First-principles data

| compound | symmetry | theory | remark | result | observed |
|---|---|---|---|---|---|
| spinel ZnCo2O4 | - | PBE0 | the highest of several | LO phonon at Γ 750 cm⁻¹ | - |
| demicheleite-(Br) (BiSBr) | Pnma | r2SCAN+D3 | - | lattice constant a 8.246 Å; lattice constant b 4.060 Å; lattice constant c 9.848 Å | a = 8.155, b = 4.064, c = 9.86 Å (powder X-ray diffraction, on the paper's own axes) |
| LiF | Fm-3m, #225 | HSEsol | - | static dielectric constant 8.9 | static permittivity 9 (298 K, dc) |
| alpha-CsCl | Pm-3m | r2SCAN+rVV10 | - | TO phonon at Γ 107 cm⁻¹ | zone-centre TO phonon 99.01 cm⁻¹ (CsCl type) |
| GdIr2 | Fd-3m | PBE0 | - | spin moment of Gd 7.13 μB | - |
| alpha-LiAlSi2O6 | - | BEEF-vdW | - | formation energy -2.79 eV per atom | formation enthalpy -3.166 eV/atom (α-spodumene) |
| Mn7SiO12 | I41/acd, #142 | HSE06 | - | magnetic moment 1.45 μB per atom | - |
| lacunar spinel GaV4Se8 | F-43m, #216 | revTPSS | - | magnetic moment 0.38 μB per atom | GaV4Se8 (rhombohedral lacunar spinel, R3m): saturation moment per atom 0.06462 μB (single crystal, in a saturating field, SQUID magnetometry) |
| cubic Laves phase ScAl2 | - | HSE06 | - | volume 18.0 Å³ per atom | - |
| LaB6 | Pm-3m, #221 | vdW-DF3-opt2 | - | bulk modulus 179 GPa | bulk modulus 173 GPa (CaB6 type) |
| NbN | Fm-3m, #225 | revTPSS | - | lattice constant a 4.404 Å | a = 4.387 Å (fcc) |
| RuGa2 | Fddd, #70 | HSEsol | - | calculated least direct gap 1.58 eV | - |